First-principles data

Q: What does r2SCAN meta-GGA give for La4SnSe3 in I4/mmm (-0.8% uniaxial strain along [100])?
A: The cell volume per atom is 30.3 Å3/atom.

Q: What does r2SCAN-L give for Ta2N in P63/mmc?
A: The near-Fermi-level density of states (DOS, window half-width ≈ 0.2 eV) is 0.516 states/eV per atom.

Q: What does r2SCAN meta-GGA give for Sc₃C₂ in R3̄m, No. 166?
A: The ΔH_f is -0.65 eV atom⁻¹.

Q: What does DFT (PBEsol) give for zinc blende CdTe in F4̄3m, No. 216 (sheared by +3% between the [001] and [110] axes)?
A: The calculated minimum direct band gap is 0.571 eV.
In experiments on unstrained CdTe (F-43m), the band gap is 1.45 eV (298 K).

Task: estimate the DFT-LDA result for YInAl₂N₄ in I4̄, No. 82 (remark: without LO-TO splitting).
Answer: highest-frequency Γ mode without LO–TO splitting 692 cm⁻¹

Task: estimate the r2SCAN meta-GGA result for In₄N₃P in P4̄3m, No. 215.
Answer: ΔH_f -0.02 eV atom⁻¹

Q: What does HSE06 hybrid DFT give for Cu2SiS3 in Imm2?
A: The calculated minimum direct band gap is 1.231 eV, the G_VRH is 36.19 GPa, the Young's modulus E in the Hill approximation is 94.25 GPa, the ν_H is 0.302, the speed of sound (longitudinal, polycrystalline) is 5.716 km/s and the S-wave velocity of the polycrystalline material is 3.044 km/s.
Measurements on Cu2SiS3 (Cc) find a band gap of 2.56 eV (powder).

Q: What does PBEsol+DMFT give for MnRh in Pm-3m (+2.4% biaxial strain in the (110) plane)?
A: The max. long-lived d moment (PM state) is 3.852 μ_B and the maximum instantaneous local moment of a d shell is 3.973 μ_B.

Q: What does DFT (PBEsol) give for Mo2IrNi in I4/mmm?
A: The room-temperature resistivity is 26.5 μΩ-cm.

Q: What does PBEsol+SOC give for D03 Mn₃Si (remark: doubtful)?
A: The near-Fermi-level density of states (DOS, window half-width ≈ 0.2 eV) is 0.976 states/eV per atom, the max. atomic spin moment m_s is 2.254 μ_B and the maximum magnitude of the site-projected orbital moment is 0.016 μ_B.
In experiments on it, the ordered moment is 0.19 μB (single crystal, for Mn, single-crystal neutron diffraction).

Q: What does DFT (PBEsol) give for SrLi₂GeS₂Se₂ in C2, No. 5 (under biaxial strain of +2% in the (001) plane, other dimensions fixed)?
A: The lowest optical-branch frequency at the BZ center (negative for an imaginary mode) is 80.30 cm⁻¹, the orientationally averaged electronic relative permittivity ε_r,∞ is 5.565 and the orientationally averaged refractive index in the long-wavelength limit is 2.359.

Q: What does rigid-ion Morse (force field) give for SiGe3O8 in P-4 (+2.4% biaxial strain in the (001) plane, other dimensions held) (remark: doubtful)?
A: The mean in-plane normal stress in the tension-positive convention is 5.494 GPa.

Q: What does DFT (PBEsol) give for CuTlSe₂ in P4̄m2, No. 115?
A: The C44 is 26.56 GPa, the ν_H is 0.352, the speed of sound (longitudinal, polycrystalline) is 3.383 km/s, the S-wave velocity of the polycrystalline material is 1.619 km/s and the Debye temperature from elastic constants is 184.8 K.

Q: What does r2SCAN meta-GGA give for CaSnF₆ in Fm3̄m, No. 225 (remark: without LO-TO splitting)?
A: The highest-frequency Γ mode without LO–TO splitting is 630 cm⁻¹.

Q: What does r2SCAN meta-GGA give for Sc₂Se₂O₆ClF in Pm, No. 6?
A: The electron effective mass is 1.98 mₑ.

Q: What does MACE-MPA-0 (machine-learned potential) give for WMoSiGe₃ in Cm, No. 8 (uniaxial [100] strain of +1%) (remark: without LO-TO splitting)?
A: The highest-frequency Γ mode without LO–TO splitting is 308 cm⁻¹.

Task: estimate the DFT (PBEsol) result for MgSc₂Se₄ in I4̄2m, No. 121.
Answer: ΔH_f -1.31 eV atom⁻¹

Task: estimate the HSE06 hybrid DFT result for In2AlGaP3As in Cm (+0.5% biaxial strain in the (010) plane).
Answer: calculated electronic band gap 1.69 eV

Task: estimate the HSE06 hybrid DFT result for Ti₃WPd₂ in Cmmm, No. 65 (at 4.5 GPa).
Answer: calculated electronic band gap 0.00 eV

Task: estimate the r2SCAN meta-GGA result for WCu5 in R32 (on the lattice of WPt5) (remark: doubtful: the cells may be in different spin or electronic states, so their differences needn't come from the stated change).
Answer: near-Fermi-level density of states (DOS, window half-width ≈ 0.2 eV) 0.592 states/eV per atom, direction-averaged ω_p 2.849 eV, Drude ħω_p (ab-plane component) 2.891 eV, free-carrier plasma energy in the c direction 2.763 eV, bulk resistivity × MFP, directional mean 20.21 10⁻¹⁶ Ω m² and basal-plane ρλ 19.37 10⁻¹⁶ Ω m²

Q: What does HSE06 hybrid DFT give for SrH₂PbO₂BrCl in Cm, No. 8 (uniaxial [100] strain of +3%)?
A: The calculated electronic band gap is 4.34 eV.

Task: estimate the HSE12s result for Ga₅N₂As₂Sb in R3m, No. 160 (under biaxial strain of -1% in the (0001) plane).
Answer: cell volume per atom 18.6 Å3/atom

Q: What does PET-OMAD-S (machine-learned potential) give for K₅AuO₂Te in P4/mmm, No. 123 (remark: without LO-TO splitting)?
A: The highest-frequency Γ mode without LO–TO splitting is 591 cm⁻¹.

Task: estimate the MACE-MPA-0 (machine-learned potential) result for Al4N2PAs in Pmm2 (remark: doubtful: it relaxed to a cell whose proportions differ from the given one's by over 8%).
Answer: cell volume per atom 15.2 Å3/atom